DFT results

Formula  Space group  experimental value  Functional  Result
hexagonal lithium peroxide  -  volume 8.37 Å³/atom (diffraction)  PET-MAD-S 1.6 (machine-learned potential)  volume per atom 8 Å3/atom
NiAg8  I4/mmm  -  r²SCAN  cell length a 8.616 Å; length of lattice vector c 4.004 Å; mass density 10.30 g/cc; mean nearest-neighbor separation 2.809 Å